| compound | symmetry | case | functional | remark | result | measured |
|---|---|---|---|---|---|---|
| GeSi5N8 | I-4 | neutral vacant Si site (Va_Si) (site 1 of 2), 28-atom cell, μi = μi(pure element) | SCAN | doubtful: it includes the strain energy of another functional's geometry | formation energy 10.24 eV | - |
| half-Heusler MgCuSn | - | (110) facet, 8.8 Å slab | LDA | - | WF 4.52 eV | - |
| Ca12Si3GeO4 | Pmm2 | - | PBE+D3(BJ) | - | ΔE_mix vs. Imma Ca3SiO and Imma Ca3GeO 0.138 meV per atom | - |
| InScO3 | C2/m | (001) surface, 13.1 Å film | PBEsol | - | electron affinity χ 3.75 eV | - |
| 2H-tantalum disulfide | - | 2D sheet, 2 ML | PBE+D3(BJ) | - | mean nearest-neighbour (NN) spacing 2.468 angstrom; thickness d from the bottommost to the topmost atom 9.023 angstrom; mean layer spacing 5.884 angstrom | - |
| zinc blende cadmium selenide | - | - | LDA | - | V/N 27.3 Å^3/atom | CdSe (P63mc): volume 28.05 Å³/atom (diffraction) |
| Hf3S5Se | Cm | 2D sheet, 2 ML | vdW-DF-cx | doubtful | ionization potential (IP) 6.07 eV | - |
| CaF2-type cobalt disilicide | - | (110) facet, 5.7 Å slab | PBEsol | - | DOS within ~0.2 eV of EF 0.484 states/eV per atom | - |
| Na2SeO | P4/mmm | - | PBE | - | DOS within ~0.2 eV of EF 0.703 states/eV per atom; Fermi velocity averaged over the Fermi surface 4.129 10⁵ m/s | - |
| PbF2 | P212121 | (001) surface, 12.1 Å film | PW91 | - | ionization potential (IP) 6.30 eV | - |
| MoSe2 | - | neutral Se vacancy in a sheet, 36-atom cell | PBEsol | - | ionization potential (IP) 5.41 eV | - |
| NbMo2CN2 | P3m1 | (11-20) surface, 8.8 Å film | r2SCAN | doubtful: it includes the strain energy of another functional's geometry | surface formation energy 2.76 J m-2 | - |
| W2MoS5Te | Cm | neutral S interstitial (S_i), 27-atom cell, μi = μi(pure element) | PET-OMat-S+D3(BJ) (machine-learned potential) | - | formation energy 2.52 eV | - |
| zinc blende cadmium oxide | - | (110) facet, 7.2 Å slab | r2SCAN | - | ionization potential (IP) 5.84 eV | - |
| InTe | R3m | sheet, 3 layers | PBE+D3(BJ) | - | computed smallest valence-to-conduction band gap at the same k-point 0.765 eV | InTe (P63/mmc): band gap 2.1 eV (film, 1 layer, scanning tunnelling spectroscopy) |
| D019 Fe3Ga | P63/mmc | (0001) facet, 8.2 Å slab | PBEsol | - | surface formation energy 2.17 J m-2 | - |